Simulation summary

* FeCoNb2S2 in Pm: DFT-PBE V/N 15.0 Å^3/atom
* Al6GaBP8 in P-42m: PET-OMAD-S (machine-learned potential) V/N 19.1 Å^3/atom
* Ni3Pt3Fe2 in Cmmm, -3% uniaxial strain along [010]: EAM (force field) V/N 12.1 Å^3/atom
* ZnZrO3 in R3c: rigid-ion Morse (force field) V/N 11.5 Å^3/atom
* CuCo in P-3m1: MACE-MPA-0 (machine-learned potential) V/N 11.4 Å^3/atom
* ordered W0.5Mo0.5Se2 in Pmmn, -1.5% uniaxial strain along [001]: GFN1-xTB (tight binding) V/N 19.1 Å^3/atom
* SnZrPb2O6 in P4mm, P4mm order with 67% unlike pairs: DFT (r2SCAN) V/N 14.2 Å^3/atom
* BiKF6 in P4_2/mcm: DFT-PBEsol V/N 17.8 Å^3/atom [observed: BiKF6 (P-4c2): volume 17.33 Å³/atom (diffraction)]
* Co4Fe3 in R-3m: SevenNet-0 (machine-learned potential) V/N 11.3 Å^3/atom
* Ge2Si3C3Sn2 in R3m, +2% biaxial strain in the (0001) plane: DFT (LDA) V/N 16.5 Å^3/atom
* rutile TiO2, at 4.5 GPa: SevenNet-l3i5 (machine-learned potential) V/N 10.5 Å^3/atom [observed: TiO2 (P42/mnm) at ambient pressure: volume 10.41 Å³/atom (diffraction)]
* SnHfPb2O6 in P4mm: MACE-MPA-0 (machine-learned potential) V/N 14.4 Å^3/atom
* AlBN2 in P-4m2: PBEsol+D3 V/N 8.1 Å^3/atom
* Mo4Se5S3 in Cm, -1% uniaxial strain along [010]: PET-MAD-S 1.6+D3(BJ) (machine-learned potential) V/N 19.6 Å^3/atom
* Al5GaAs6 in P3m1: SevenNet-0 (machine-learned potential) V/N 23.5 Å^3/atom
* BeMgSe2 in P6_3mc: PET-MAD-S 1.6 (machine-learned potential) V/N 21.6 Å^3/atom
* β-CoSO4: PBE+U V/N 11.8 Å^3/atom [observed: volume 11.45 Å³/atom (diffraction)]
* ordered BaZr0.5Ti0.5O3 in P4/mmm, -1.2% uniaxial strain along [100]: DFT (LDA) V/N 13.3 Å^3/atom
* Nb3W in P4/mmm, +1.6% biaxial strain in the (100) plane: DFT (r2SCAN) V/N 17.5 Å^3/atom
* Ba2OI2 in Ibam: MACE-MPA-0 (machine-learned potential) V/N 37.3 Å^3/atom
* InNi6As in P4/mmm, +2.4% biaxial strain in the (100) plane: DFT-PBEsol V/N 12.0 Å^3/atom
* ordered Mg0.75Zn0.25Te in P-43m: PET-OMat-S (machine-learned potential) V/N 33.3 Å^3/atom
* β-GaS in P63/mmc, started as P63/mmc: PBE+D3(BJ) V/N 21.5 Å^3/atom [observed: volume 21.57 Å³/atom (diffraction)]
* Ge3Ta5C5Sn3 in P3m1: rev-vdW-DF2 V/N 17.8 Å^3/atom